Calculated properties

AlBN<sub>2</sub> [P3m1], +2.4% biaxial strain in the (10-10) plane by GW (G₀W₀@PBE) → computed minimum direct energy gap 5.927 eV
HfSiO4 [I41/amd] by GLLB-SC → computed minimum direct energy gap 9.030 eV
InAlN<sub>2</sub> [R-3m], +2.25% shear strain between [1-100] and [0001] by GGA-PBEsol → computed minimum direct energy gap 2.061 eV [measured: Al0.5In0.5N (alloy, wurtzite, P63mc): optical gap = 2.56 eV (film, sputtered on sapphire, degenerate n-type 10^20-10^21 cm-3, Burstein-Moss shifted)]
wurtzite MgSe [P63mc], at 6 GPa by GGA-PBE → computed minimum direct energy gap 2.987 eV [measured: MgSe (zinc blende, F-43m) at ambient pressure: band gap = 4.05 eV (300 K)]
2H-LiNbS<sub>2</sub>, at 12 GPa by GGA-PBEsol → computed minimum direct energy gap 1.653 eV
InAl3As4 [P-43m] by GW (G₀W₀@PBE) → computed minimum direct energy gap 2.077 eV
BaGaGeH [P3m1] by HSE06@PBE → computed minimum direct energy gap 0.699 eV
cubic lithium antimonide, +5.4% shear strain between [001] and [110] by PBEsol+D3 → computed minimum direct energy gap 1.955 eV [measured: Li3Sb (Fm-3m): smallest direct gap = 3.1 eV (film, optical)]
stishovite (silica) [P4<sub>2</sub>/mnm], -1.2% uniaxial strain along [110] by HSE06@PBE → computed minimum direct energy gap 7.628 eV [measured: unstrained SiO2 (P42/mnm): optical gap = 8.75 eV (single crystal, 290 K, optical absorption threshold)]
wurtzite zinc oxide, -1.5% biaxial strain in the (0001) plane by GW (G₀W₀@PBE) → computed minimum direct energy gap 2.021 eV [measured: unstrained ZnO (P63mc): band gap = 3.2 eV (300 K)]
rhombohedral Al4C3 [R-3m], +2.4% uniaxial strain along [0001] by HSE → computed minimum direct energy gap 2.933 eV
half-Heusler LuPdSb [F-43m] by GGA-PBEsol → computed minimum direct energy gap 0.714 eV
cubic potassium hexafluorosilicate by mBJ → computed minimum direct energy gap 11.90 eV [measured: optical gap = 9.6 eV (powder, 7.3 K, exciton peak in synchrotron VUV luminescence excitation spectrum)]
zinc-blende cadmium telluride [F-43m], +1.5% biaxial strain in the (001) plane by GGA-PBE → computed minimum direct energy gap 0.484 eV [measured: unstrained CdTe (F-43m): band gap = 1.45 eV (298 K)]
Rb<sub>2</sub>Sb<sub>2</sub>Al<sub>2</sub>O<sub>7</sub> [P-3m1], on the lattice of K2Sb2Al2O7 by rev-vdW-DF2 → computed minimum direct energy gap 3.521 eV
ScAl<sub>2</sub>N<sub>3</sub> [P3m1] by GGA-PBEsol → computed minimum direct energy gap 2.982 eV